1. CS14 [R-3m], at 1.5 GPa: PBEsol+D3(BJ) cell volume per atom 21 Å³/atom [experimental value: CS14 (R-3m) at ambient pressure: volume 25.30 Å³/atom (diffraction)]
2. MgAgP [P4/nmm, #129]: PBEsol B0 88 GPa
3. C2CuN2Se2 [C2/m, #12], at 1 GPa: r2SCAN+D3(BJ) cell parameter a 11.82 Å, b 3.500 Å, c 5.759 Å, crystal density 3.828 g/cc, ⟨dNN⟩ 1.534 Å, minimum distance from N to its nearest neighbors 1.161 Å
4. AgMnBi [P4/nmm, #129]: r2SCAN (remark: doubtful: it includes the strain energy of another functional's geometry) heat of formation 0.2 eV per atom
5. YGa3 [I4/mmm, #139]: optB88-vdW (remark: doubtful: it includes the strain energy of another functional's geometry) heat of formation -0.5 eV per atom
6. SrBiPO6 [P312, #149]: SevenNet-0 (machine-learned potential) C44 36.88 GPa, Poisson's ratio (Voigt–Reuss–Hill average) 0.319, isotropic aggregate VP 4.985 km/s, isotropic aggregate VS 2.571 km/s, Debye characteristic temperature from elastic data 356.5 K
7. CrFe2Al [F-43m, #216]: SCAN heat of formation -0.1 eV per atom
8. cubic CaSiO3 perovskite [Pm-3m, #221], -2.25% biaxial strain in the (001) plane: r2SCANh calculated band gap 6.2 eV